compound	symmetry	case	method	volume [A^3/atom]	lab value
Bi2PtO2S2	Cmcm	-	r2SCAN+D4	19	-
CuAlSi<sub>2</sub>As<sub>4</sub>	No. 82	-	HSEsol	21	-
GdRe<sub>2</sub>SiC	No. 63	-	DFT (r2SCAN)	16	-
Y<sub>3</sub>Mn<sub>2</sub>Co<sub>13</sub>	No. 65	-	DFT (r2SCAN)	14	-
rhombohedral LaGaO3	R-3c	-	hybrid DFT (HSE06)	12	volume 11.91 Å³/atom (diffraction)
Sr<sub>2</sub>PO<sub>3</sub>F<sub>3</sub>	No. 9	-	DFT (r2SCAN)	14	-
lead pyrosulfate (PbS<sub>2</sub>O<sub>7</sub>)	No. 15	-	r2SCAN+rVV10	13	-
CsMnReCl<sub>7</sub>	No. 156	-	r2SCAN+U	28	-
Ni<sub>8</sub>PbBi	No. 8	-	r2SCAN+rVV10	15	-
Li<sub>2</sub>Co<sub>2</sub>(PO<sub>4</sub>)(P<sub>2</sub>O<sub>7</sub>)	No. 1	-	DFT (r2SCAN)	12	-
Cs2Ba2U2O9	C2	no spin	DFT (r2SCAN)	19	-
Zn<sub>3</sub>FeScO<sub>6</sub>	No. 160	-	r2SCAN+U	12	-
TlLaMg<sub>2</sub>O<sub>5</sub>	No. 63	-	DFT (r2SCAN)	13	-
ZnOsS<sub>3</sub>	No. 26	-	DFT (r2SCAN)	18	-
perovskite NdVO<sub>3</sub>	-	-	r2SCAN+U	12	NdVO3 (Pm-3m): volume 11.77 Å³/atom (diffraction)
Ba<sub>3</sub>Ga<sub>5</sub>Si	No. 187	-	DFT (r2SCAN)	28	-
Ba<sub>2</sub>FeAuO<sub>6</sub>	No. 225	-	r2SCAN+U	13	-
CaFeO(PO4)	C2/c	-	hybrid DFT (HSE06)	11	-
NiCr<sub>3</sub>O<sub>6</sub>	No. 146	-	r2SCAN+rVV10	9	-
K<sub>6</sub>HgS<sub>4</sub>	No. 186	-	HSEsol	29	volume 29.95 Å³/atom (diffraction)
CaBe(CO3)2	C2221	-	DFT (r2SCAN)	13	-
CrSeCl	I41md	-	DFT (r2SCAN)	22	-
chalcopyrite silver gallium sulfide	No. 122	-	DFT-PBE	22	volume 21.15 Å³/atom (diffraction)
Mo2O5	C2/c	-	r2SCAN+U	15	-